MnAu₄Mg₃ (space group I4/mmm), +2.25% biaxial strain in the (001) plane by r2SCAN meta-GGA => atomic volume 17.3 Å³/atom
alpha-ThSi2-type LaSi2 (space group I41/amd) by MACE-MPA-0 (machine-learned potential) => atomic volume 21.4 Å³/atom
cassiterite (SnO₂) by PET-OMat-S+D3(BJ) (machine-learned potential) => atomic volume 12.4 Å³/atom; vs experiment: volume = 11.91 Å³/atom (diffraction)
CH₄N₂O (space group P4/nmm) by SevenNet-0+D3(BJ) (machine-learned potential) => atomic volume 9.1 Å³/atom
KCdN₃O₆ (space group R3) by vdW-DF-cx => atomic volume 13.7 Å³/atom; vs experiment: volume = 13.80 Å³/atom (diffraction)
MgPbP₂ (space group I4̄2d), +1.6% uniaxial strain along [001] by GAM => atomic volume 27.0 Å³/atom
In7GaSe4S4 (space group P3m1), -1.5% uniaxial strain along [0001] by PET-OMat-S+D3(BJ) (machine-learned potential) => atomic volume 27.0 Å³/atom
Li3SbO4 (space group I4/mmm) by SevenNet-l3i5 (machine-learned potential) => atomic volume 9.6 Å³/atom; vs experiment: Li3SbO4 (P2/c): volume = 9.49 Å³/atom (293 K, diffraction)